First-principles data

We ran GFN1-xTB (tight binding) on zincblende BP (space group F-43m, No. 216) (under uniaxial strain of +1% in the [111] direction) and found that its ΔE vs. the undeformed cell is 1.325 meV atom⁻¹ and its σ (uniaxial, tension positive) is 3.521 GPa. We ran PET-OMAD-S (machine-learned potential) on arsenopyrite (AsFeS) and found that its G_H is 111.2 GPa, its Hill-averaged Young's modulus is 267.2 GPa, its Poisson's ratio (Voigt–Reuss–Hill average) is 0.201, its longitudinal sound velocity v_l (polycrystalline) is 6.775 km s⁻¹, its transverse sound velocity v_t of the polycrystalline aggregate is 4.143 km s⁻¹ and its Debye temperature from elastic wave velocities is 566.3 K. We ran PBEsol on rocksalt FNa and found that its cell length a is 4.628 Å, its ρ_calc is 2.813 g cm⁻³ and its mean NN distance is 2.314 Å. Experimentally, FNa (Fm-3m) has a = 4.62 Å (cubic) and a density of 2.79 g/cm³ (cubic, single crystal, 298 K). When AlCMo2 (space group P-6m2, No. 187) is calculated with SevenNet-l3i5 (machine-learned potential), the formation energy per atom is -0.13 eV per atom. We ran PBEsol on Zr3Al (space group Pm-3m) (at 4 GPa) and found that its room-temperature resistivity is 28.9 μΩ-cm. Experimentally, Zr3Al (Pm-3m) at ambient pressure has a resistivity of 93 μΩ cm (293 K). We ran PBE on CsCl-type AgLi (space group Pm-3m, No. 221) and found that its bulk elastic modulus is 42 GPa. When BInN2 (space group P-4m2, No. 115) is calculated with PET-OMat-S (machine-learned potential), the frequency of the lowest Γ-point optical mode (negative values denote imaginary frequencies) is 238.4 cm^-1. We ran PET-OMat-S (machine-learned potential) on CHfN2Nb2 (space group P-3m1, No. 164) and found that its formation energy per atom is -1.13 eV per atom. We ran PBEsol on CHf2N2Zr (space group P3m1, No. 156) and found that its room-temperature resistivity is 13.4 μΩ-cm. We ran PBEsol on Ca2N (space group R-3m, No. 166) (2 GPa) and found that its cell length a is 3.514 Å, its c-axis length is 18.51 Å, its ρ_calc is 2.370 g cm⁻³, its mean NN distance is 2.379 Å, its distance from calcium to the closest atom in its first coordination shell is 2.379 Å and its distance from Ca to its farthest first-shell neighbor is 2.379 Å. Experiment gives Ca2N (R-3m) at ambient pressure a = 3.62 Å. When Al5Mo2Rh (space group P4/mmm, No. 123) is calculated with optB86b-vdW, the formation energy per atom is -0.23 eV per atom. We ran HSE06@PBE on rock-salt SrTe (space group Fm-3m) (-3% uniaxial strain along [001]) and found that its calculated E_g is 2.29 eV. Experiment gives unstrained SrTe (Fm-3m) a smallest direct gap of 3.6 eV (optical spectroscopy).